{"compound": "AlBN₂", "space_group": "Pmm2", "method": "HSE06@PBE", "computed min. direct gap [eV]": 4.279}
{"compound": "AlBAs₂", "space_group": "Pmm2", "method": "HSE06@PBE", "computed min. direct gap [eV]": 1.303}
{"compound": "rock salt SiC", "experiment": "SiC (R3m): volume 10.36 Å³/atom (diffraction)", "method": "SCAN", "atomic volume [Å³/atom]": 8.2}
{"compound": "Ta₄OsFe₂Ir", "space_group": "R3̄m", "system": "ε = -3.6% along [0001], all other strain components zero", "method": "r2SCAN", "density of states within about 0.2 eV of the Fermi energy [states/eV per atom]": 0.614, "spin polarization near the Fermi level [%]": 37.59, "highest spin magnetic moment among all atomic sites [μ_B]": 2.042, "strain energy [meV per atom]": 26.13, "longitudinal stress in uniaxial tension (+) or compression (−) [GPa]": -15.77}
{"compound": "WTiS3Se", "space_group": "P3m1", "method": "optB88-vdW", "density of states within about 0.2 eV of the Fermi energy [states/eV per atom]": 0.283}
{"compound": "CoAl", "space_group": "P2/m", "method": "PBEsol", "density of states within about 0.2 eV of the Fermi energy [states/eV per atom]": 0.686, "spin polarization near the Fermi level [%]": -17.99, "highest spin magnetic moment among all atomic sites [μ_B]": 0.796}
{"compound": "A-type Y₂O₃", "space_group": "P3̄m1", "experiment": "Y2O3 (cubic, Ia-3): density 5.03 g/cm³ (theoretical density)", "method": "PBE", "a [Å]": 3.670, "c lattice constant [Å]": 5.898, "calculated density [g/cm³]": 5.451, "mean distance to the closest neighbouring atom [Å]": 2.280}
{"compound": "HfTi₂SiO₈", "space_group": "C2/m", "method": "SCAN", "remark": "doubtful", "conduction-band effective mass [m_0]": 1.14}
{"compound": "CrNbHfN3", "space_group": "P3m1", "method": "PBE", "remark": "not the ground state", "magnetic moment [μ_B/atom]": 0.00}
{"compound": "La₂CoP₂Se", "space_group": "P6̄m2", "method": "MACE-MPA-0 (machine-learned potential)", "atomic volume [Å³/atom]": 31.6}
{"compound": "LiCa3MgB3N6", "space_group": "R-3m", "system": "+3.6% biaxial strain in the (0001) plane", "method": "SevenNet-l3i5+D3(BJ) (machine-learned potential)", "strain energy [meV per atom]": 16.34, "mean biaxial stress (tension positive) [GPa]": 5.804}
{"compound": "Zn₂Cd₂O₃S", "space_group": "P4/mmm", "method": "PBEsol", "remark": "doubtful", "density of states within about 0.2 eV of the Fermi energy [states/eV per atom]": 0.109}